Simulation summary

- PdHf₄Zr₃O₁₆ (P1, No. 1): HSE06 calculated band gap with SOC 3.23 eV
- ordered SrGe₀.₁₂₅Si₀.₈₇₅P₂ (I-4, No. 82): HSE06 calculated band gap with SOC 1.86 eV
- Cr₃Ti₂WO₁₆ (P2₁/m, No. 11): HSE06 calculated band gap with SOC 2.88 eV
- Na₃Y₄AgSe₄S₄ (Cm, No. 8): HSE06 calculated band gap with SOC 2.58 eV
- Mg₂ZnTe₃O₁₂ (P-31m, No. 162): HSE06 calculated band gap with SOC 3.31 eV, theoretical density 5.74 g/cm^3, energy above the convex hull of competing phases 50 meV atom⁻¹
- Mg₃ZrSn₄I₁₈ (P3, No. 143): HSE06 calculated band gap with SOC 2.05 eV, theoretical density 4.30 g/cm^3, energy above the convex hull of competing phases 7 meV atom⁻¹
- Ca₁₁CdW₂O₁₂F₁₂ (P1, No. 1): HSE06 calculated band gap with SOC 4.81 eV
- Cu₁₆Mg₈GeSi₈Se₂₃S₈ (Cm, No. 8): r²SCANh calculated band gap with SOC 1.14 eV, theoretical density 4.39 g/cm^3, energy above the convex hull of competing phases 42 meV atom⁻¹
- NaBiCd4O4(BO3)2 (Pnma): HSE06 calculated band gap with SOC 2.14 eV
- AgSc₁₅O₁₆(SeO₃)₈ (P1, No. 1): HSE06 calculated band gap with SOC 2.11 eV
- Sr₁₅In₂Sn₁₅O₃₂ (Amm2, No. 38): HSE06+D3 calculated band gap with SOC 0.56 eV, theoretical density 5.08 g/cm^3, energy above the convex hull of competing phases 239 meV atom⁻¹
- Mg30HgZnSe31 (Pm): HSE06 calculated band gap with SOC 2.31 eV
- K12Mg11AlTe12SCl11 (P1): HSE06 calculated band gap with SOC 3.27 eV
- MoTe₅O₁₈ (P-3, No. 147): HSE06 calculated band gap with SOC 3.17 eV
- LiMg14GaS16 (I4/mmm): HSE06 calculated band gap with SOC 2.69 eV, theoretical density 2.77 g/cm^3, energy above the convex hull of competing phases 30 meV atom⁻¹
- Ga12SbAs2P9 (I222): HSE06 calculated band gap with SOC 1.86 eV
- CuZn₂₃Mo₇TcN₃₂ (Cm, No. 8): HSEsol calculated band gap with SOC 1.91 eV, theoretical density 6.10 g/cm^3, energy above the convex hull of competing phases 28 meV atom⁻¹
- Gd16MnSi7O40 (P1): HSE06 calculated band gap with SOC 2.88 eV
- Li₃Y₄AgSe₈ (R-3m, No. 166): HSE06 calculated band gap with SOC 2.30 eV
- Ag₁₅Pd₂Ir₁₅S₃₂ (P2, No. 3): r²SCANh calculated band gap with SOC 1.09 eV, theoretical density 7.65 g/cm^3, energy above the convex hull of competing phases 18 meV atom⁻¹
- Sr8CuIn14SbSe16S16 (Pm): HSEsol calculated band gap with SOC 1.24 eV, theoretical density 4.75 g/cm^3, energy above the convex hull of competing phases 35 meV atom⁻¹
- Ag₁₆BiB₁₅O₃₂ (P1, No. 1): r²SCANh calculated band gap with SOC 2.53 eV, theoretical density 4.63 g/cm^3, energy above the convex hull of competing phases 75 meV atom⁻¹
- ordered Cu₂Cd₀.₅Zn₀.₅GeO₄ (P2/c, No. 13): HSE06 calculated band gap with SOC 1.80 eV
- LaIn₇Ga₁₆N₂₄ (Pm, No. 6): HSE06 calculated band gap with SOC 2.29 eV, theoretical density 6.49 g/cm^3, energy above the convex hull of competing phases 52 meV atom⁻¹
- Nb7ReB8O32 (I-42m): r²SCANh calculated band gap with SOC 1.70 eV, theoretical density 5.64 g/cm^3, energy above the convex hull of competing phases 35 meV atom⁻¹
- TlLa₁₅In₁₅IrO₄₈ (P1, No. 1): r²SCANh calculated band gap with SOC 1.29 eV, theoretical density 7.46 g/cm^3, energy above the convex hull of competing phases 13 meV atom⁻¹
- Bi2OS2 (P4/nmm), temperature: 300, carriers: electrons, doping: 19: r²SCAN's bands with HSE06's correction to the gap (with spin-orbit coupling) calculated band gap with SOC 0.68 eV [expt.: band gap 0.99 eV (tetragonal layered, CeOBiS2 type, powder, diffuse reflectance)]
- Sr₁₆Bi₇PdSc₇HfO₄₈ (P-1, No. 2): r²SCANh calculated band gap with SOC 2.45 eV, theoretical density 6.46 g/cm^3, energy above the convex hull of competing phases 12 meV atom⁻¹
- Ca₆La₅InGa₁₈O₆S₃₆ (P1, No. 1): HSE06 calculated band gap with SOC 2.70 eV, theoretical density 3.73 g/cm^3, energy above the convex hull of competing phases 18 meV atom⁻¹
- Li₃₂Hf₁₆AsN₃₁ (P3m1, No. 156): HSE06 calculated band gap with SOC 2.43 eV
- Ag₁₆Cd₈SnGe₈S₃₁ (P1, No. 1): r²SCANh calculated band gap with SOC 0.95 eV, theoretical density 4.83 g/cm^3, energy above the convex hull of competing phases 34 meV atom⁻¹
- BaBi2V4O16 (P-3): HSE06 calculated band gap with SOC 2.96 eV